SbVS4 in P-6m2
functional: LDA
remark: doubtful: it includes the strain energy of another functional's geometry
formation energy from the elements: -0.5 eV/atom

Sr3Zr3Sn2C2 in P-4m2
functional: TPSS
remark: doubtful: it includes the strain energy of another functional's geometry
formation energy from the elements: -0.2 eV/atom

LaCeB6C6 in R3m
functional: PBEsol
formation energy from the elements: -0.1 eV/atom

Au3Zn in Pm-3m
functional: LDA
formation energy from the elements: -0.1 eV/atom

YTaS4 in C2/c
functional: LDA
formation energy from the elements: -1.7 eV/atom

Al3Pt2 in P-3m1
functional: PBEsol
remark: doubtful: it includes the strain energy of another functional's geometry
formation energy from the elements: -1.0 eV/atom
measured: formation enthalpy -475 kJ/mol (quoted from the de Boer and Pretorius compilations)

LaRh5 in P6/mmm
functional: PBEsol
formation energy from the elements: -0.3 eV/atom

ordered Sn0.1875Si0.3125Ge0.5 in Cm, Cm ordering, 29% unlike pairs
functional: PBE
formation energy from the elements: 0.1 eV/atom

Bi2SeTe2, 2D form
functional: PBEsol
formation energy from the elements: -0.2 eV/atom

Na3Cl2Br in P-6m2
functional: revPBE+D3(BJ)
formation energy from the elements: -1.9 eV/atom

MgCd2S2Se in P3m1
functional: revTPSS
remark: doubtful: it includes the strain energy of another functional's geometry
formation energy from the elements: -0.8 eV/atom

Zr4AlN3 in P63/mmc
functional: PBE
formation energy from the elements: -1.4 eV/atom

SnPbHf2O6 in Amm2
functional: PBE
formation energy from the elements: -2.5 eV/atom

Mn5O8 in C2/m
functional: RPBE
remark: doubtful: it includes the strain energy of another functional's geometry
formation energy from the elements: -1.6 eV/atom

ordered Hf0.75Zr0.25O2 in P-4m2
functional: PBE
remark: doubtful: it includes the strain energy of another functional's geometry
formation energy from the elements: -3.4 eV/atom

Nb2WO6 in P42/mnm
functional: PBEsol
formation energy from the elements: -2.4 eV/atom

Al3PAs2 in P3m1
functional: PBE+D3(BJ)
formation energy from the elements: -0.5 eV/atom

MoReS2Se2 in P-6m2
functional: PBE+D3(BJ)
formation energy from the elements: -0.6 eV/atom

Sn4ZnO5 in R-3m
functional: SevenNet-0 (machine-learned potential)
formation energy from the elements: -0.9 eV/atom

In2GaAlS6 in R3
functional: SevenNet-l3i5 (machine-learned potential)
formation energy from the elements: -0.6 eV/atom

ordered MnHf0.5Ti0.5O3 in R3
functional: LDA
formation energy from the elements: -2.7 eV/atom

CoP in P-6m2
functional: PET-OMat-S (machine-learned potential)
formation energy from the elements: -0.3 eV/atom
measured: CoP (Pnma): formation enthalpy -0.757 eV/atom (298 K)

CsCa4AsO3 in P-6m2
functional: PBE
formation energy from the elements: -1.9 eV/atom

Cd2LaTaN4 in I-4m2
functional: MACE-MPA-0 (machine-learned potential)
formation energy from the elements: -0.5 eV/atom